Computed values

Crystal  Space group  Method  Remark  Result  experimental value
hexagonal PPtY  P-6m2  DFT-HSE06  -  theoretical bandgap energy 0.00 eV  -
monoclinic HLaLi2O3  P21/m  DFT-HSE06  -  theoretical bandgap energy 5.04 eV  -
LiSrSb  P-62m  DFT-r2SCAN  -  hole DOS mass 0.389 m0; energy separation between the highest and second-highest valence bands at the VBM k-point 0.13 eV  -
A-type yttrium oxide  -  DFT-HSE06  without LO-TO splitting  ω_max(Γ) 504 cm^-1  Y2O3 (Ia-3): highest zone-centre phonon 592 cm⁻¹ (powder, Raman)
monoclinic GeO4W  P2/c  an independent-particle absorption spectrum (r2SCAN+D4, shifted to HSE06's gap)  by direct transitions alone, 0.11 eV above the indirect gap  photon energy at which the absorption coefficient reaches 1 μm⁻¹ 3.14 eV  -
trigonal Cu2HZn10  P-3m1  DFT-PBEsol  -  D_calc 7.84 g/cm^3; electronic DOS g(E_F) 0.21 per eV per atom  -
rhombohedral K4Po3  R-3m  r2SCAN, of the electrons alone, at long wavelengths  -  Δn 0.787; index of refraction 2.180  -
orthorhombic gold(I) sulfate (Au2SO4)  C222  DFT-PBE  -  magnetic moment per atom 0.00 μB/atom  -
Cs3Na2TaO5  P-1  Boltzmann equation in r2SCAN  -  Wigner coherence term as a fraction of the total lattice thermal conductivity at 300 K (r2SCAN, Boltzmann transport) 38 %; average lattice thermal conductivity at 300 K (r2SCAN) 0.73 W m-1 K-1; ratio of maximum to minimum directional lattice thermal conductivity at 300 K from the Boltzmann transport equation with the r2SCAN functional 1.41; lattice thermal conductivity along the least conductive direction at 300 K (BTE, r2SCAN) 0.62 W m-1 K-1; mean relative phonon linewidth at 300 K (BTE, r2SCAN) 5.9 %  -
hexagonal HPdRhTh  P-6m2  DFT-r2SCAN  -  magnetic moment per atom 0.00 μB/atom  -
orthorhombic CoO8Sr4Ta  Cmmm  DFT-r2SCAN  -  theoretical bandgap energy 1.74 eV  -
orthorhombic LiNb2O5  Cmcm  DFT-r2SCAN  -  width of the transparency window above the lowest plasmon 2.83 eV; energy width of the hyperbolic regime 0.77 eV; CIE 1976 a,b chroma 44; perceptual lightness L* 43; colour coordinate a* 40; CIELAB yellow-blue coordinate b* 18  -